Experimentally, SrO (Fm-3m) has a volume of 17.18 Å³/atom (diffraction).
Task: estimate the r2SCAN result for SrO [P6₃/mmc, No. 194].
Answer: volume 20.3 Å³ per atom

Q: What does r2SCAN+rVV10 give for Sr₂Ti₂As₂H₃ [I4/mmm, No. 139]?
A: The volume is 16.9 Å³ per atom.

Q: What does r2SCAN give for BiCd2GaO6 [R3]?
A: The volume is 12.8 Å³ per atom.

Q: What does r2SCAN give for NpOBr [P4/nmm, No. 129]?
A: The volume is 21.2 Å³ per atom.